| crystal | space group | system | functional | remark | average volume per atom [Å3/atom] | observed |
|---|---|---|---|---|---|---|
| Cs2Pt3S2Se2 | Fmm2 | +1% biaxial strain in the (001) plane | DFT-PBEsol | - | 27.7 | - |
| monoclinic Pb₅SnSe₆ | P2/m | -0.8% (010) biaxial strain | DFT-PBE | - | 29.4 | - |
| gamma-InSe | R3m | - | MACE-MPA-0+D3(BJ) (machine-learned potential) | - | 30.2 | - |
| trigonal GaAlP₂ | P3m1 | - | GFN1-xTB (tight binding) | - | 21.9 | - |
| tetragonal NaLaSn₂O₆ | P4/mmm | - | DFT-r2SCAN | - | 13.2 | - |
| cubic Tl₂TeCl₆ | Fm3̄m | +1.5% (001) biaxial strain | DFT (LDA) | - | 25.7 | unstrained Tl2TeCl6 (Fm-3m): volume 28.68 Å³/atom (diffraction) |
| rhombohedral AlAs | R3̄m | - | DFT-r2SCAN | - | 18.2 | AlAs (F-43m): volume 22.67 Å³/atom (diffraction) |
| trigonal HfZrVN₃ | P3̄m1 | P3̄m1 ordered phase, 33% dissimilar pairs | DFT (LDA) | - | 10.4 | - |
| VHf | Pm-3m | - | CHGNet 0.3.0 (machine-learned potential) | not the ground state | 17.9 | - |
| face-centered cubic Pd | - | P = 3 GPa | r2SCAN+SOC | - | 14.7 | Pd (Fm-3m) at ambient pressure: volume 14.71 Å³/atom (diffraction) |
| hexagonal Na₂SO | P6̄m2 | P = 5 GPa | PET-MAD-S 1.6 (machine-learned potential) | - | 15.3 | - |
| tetragonal AgSbNb₂O₇ | I4̄m2 | P = 2.5 GPa | DFT-PBEsol | - | 13.9 | - |